DFT results

PBE+D3(BJ) gives W$_{2}$MoVS$_{8}$ in Pmm2 (biaxial ε$_{∥}$ = -1.5%, (010) plane) a V/N of 16.6 Å3/atom.
GGA-PBE predicts that Cr$_{4}$CN$_{3}$ in Cmmm (remark: doubtful) has a V/N of 9.0 Å3/atom.
GGA-PBE gives B$_{5}$N$_{2}$P$_{2}$As in Cm a V/N of 9.6 Å3/atom.
GGA-PBE predicts that ScZnSi in P$\bar{6}$m2 has a V/N of 16.6 Å3/atom.
GGA-PBE predicts that Co$_{2}$SiGe in Pmc2$_{1}$ has a V/N of 12.4 Å3/atom.
LDA predicts that hexagonal nickel selenide in P6$_{3}$/mmc (pressurized to 2.5 GPa) has a V/N of 14.1 Å3/atom. In experiments on NiSe (P63/mmc) at ambient pressure, the volume is 15.55 Å³/atom (diffraction).
PET-OMAD-S (machine-learned potential) gives half-Heusler titanium cobalt antimonide (biaxial ε$_{∥}$ = -2%, (111) plane) a V/N of 16.0 Å3/atom.
GGA-PBE gives VTaC$_{2}$ in R$\bar{3}$m a V/N of 10.2 Å3/atom.
optB86b-vdW gives WSSe in P$\bar{3}$m1 a V/N of 19.3 Å3/atom.
LDA gives Sc₂SSeTe in R3m, No. 160 a V/N of 23.8 Å3/atom.
GGA-PBE gives Hf$_{3}$Ta$_{2}$WN$_{6}$ in P$\bar{6}$ (+3.6% uniaxial strain parallel to [1$\bar{1}$00]) a V/N of 12.1 Å3/atom.
RPBE predicts that GaN (gallium nitride) has a V/N of 12.2 Å3/atom. Experimentally, it has a volume of 11.52 Å³/atom (diffraction).